First-principles data

Sc2O in P-3m1, (01-11) surface by DFT-r2SCAN => surface energy γ 1.1 J/m²
Sr12Al14O33 in I-4, Mn on Al's site by the study of a defect (r²SCAN, against HSE06's band edges) => defect formation energy E_f (EF at midgap, most favorable chemical potentials) 0.15 eV
BiNbO₄ in I4₁/a by G0W0@r²SCAN (with r²SCAN's spin-orbit coupling added) => calculated direct QP gap (G₀W₀+SOC) 4.23 eV, smallest vertical gap minus band gap by single-shot GW including spin-orbit effects 0.23 eV
(102)-oriented ErIrSi surface in Pnma by DFT-r2SCAN => surface energy γ 1.7 J/m²
KAuGa₃ in I4mm by r²SCAN+rVV10 => magnetic moment per atom 0.0 μB per atom
(112̄2)-oriented Ta₂Mo₃Si surface in P6₃/mmc by r²SCAN+rVV10 => surface energy γ 3.0 J/m²
CePdSn in P-62m by DFT-r2SCAN => atomic volume 23 Å³/atom; vs lab value: CePdSn (Pnma): volume 23.61 Å³/atom (diffraction)
Ca₂AlO₃Cl in P4/nmm by r²SCAN+rVV10 => shear modulus μ 56 GPa, tensile modulus 133 GPa
(311̄)-oriented Ti₂V₂C₃ surface in C2/m by DFT-PBEsol => workfunction 4.2 eV
TlAlTe₂ in I4/mcm by DFT-HSE06 => calculated band gap 1.0 eV
LaAg3Sn2 in C2/m by r²SCAN+rVV10 => E_form -0.4 eV atom⁻¹
SrPb3S4 in R-3m by DFT-HSE06 => calculated Eg (direct) 1.47 eV, calculated energy gap including spin-orbit interaction 1.00 eV, theoretical density 6.47 g/cm3, E_compound − E_competing phases 14 meV per atom
AgMoO₂(AsO₄) in Pnma by DFT-r2SCAN => theoretical density 5.26 g/cm3, E_compound − E_competing phases 5 meV per atom, cohesive energy per atom 4.62 eV atom⁻¹
Cd₂Ge₂AsP₃ in C2 by QSGW with the vertex => bandgap Eg (QSGW + vertex) 1.38 eV, vertex-corrected QSGW direct band gap 1.38 eV
Li₄Ce₃Ge₄ in Immm by r²SCAN+rVV10 => atomic volume 20 Å³/atom; vs lab value: volume 20.66 Å³/atom (200 K, diffraction)
Th₂CH₂ in P3̄m1 by DFT-r2SCAN => E_form -0.6 eV atom⁻¹